First-principles data

## ordered In0.6Ga0.4As0.2Sb0.8 (space group C2), Si_Ga defect (site 2 of 2), 1 in 6
HSE results
remark: doubtful
substitutional energy: 1.68 eV

## Co4NiCu2 (space group C2/m)
GGA-PBEsol results
formation energy per atom: 0.08 eV atom⁻¹

## Ga6Ge5 (space group R-3c), Sn_Ga defect, 1 in 36
HSE results
remark: doubtful: it includes the strain energy of another functional's geometry
substitutional energy: 0.97 eV

## SrCa3Rh (space group P-1), V_Ca× defect (10-fold site), 30-atom cell
r²SCAN results
largest atomic shift in the host crystal: 0.599 angstrom

## ordered Cd0.5Zn0.5Se(100) surface (space group Pmn2_1), 6.2 Å film
HSE results
computed band gap: 2.86 eV
expt.: bulk Cd0.5Zn0.5Se (alloy, F-43m): band gap = 2.1 eV (experimental value quoted from Adachi's 2009 compilation)

## MgYGe (space group I4/mmm)
AM05 results
elastic constant C33: 159.6 GPa
elastic constant C44: 45.58 GPa
Poisson's ratio (Hill): 0.194
longitudinal wave velocity of the polycrystalline aggregate: 5.494 km/s
isotropic aggregate VS: 3.384 km/s
θD from the mean sound velocity: 397.3 K

## Co4GaGe3 (space group R3)
GGA-PBEsol results
electronic DOS in a window of about ±0.4 eV centered on the Fermi energy: 0.703 states/eV per atom
spin polarisation in the vicinity of the Fermi level: -24.92 %
maximum spin magnetic moment on a single atom: 0.268 Bohr magnetons

## ordered HgS0.6Se0.4(100) surface (space group C2), 18.9 Å film
GGA-PBEsol results
surface energy σ: 0.32 J m⁻²

## BaSr2Hf3O9 (space group P4/mmm), Sr_i× defect, 30-atom cell, from the pure elements
GGA-PBEsol results
E_f: 6.51 eV

## CaPt3P (space group I4mm)
r²SCAN results
electronic DOS in a window of about ±0.2 eV centered on the Fermi energy: 0.575 states/eV per atom

## Sn2TeSe6, Te_Sn× defect in a sheet, 27-atom cell
DFT-LDA results
computed largest gap near EF: 0.594 eV
computed HOMO-LUMO energy gap ΔEHL: 0.594 eV

## CaPtGa2(010) surface (space group Cmcm), 15.1 Å film
rMS-RPBEl results
remark: doubtful: it includes the strain energy of another functional's geometry
surface energy σ: 0.81 J m⁻²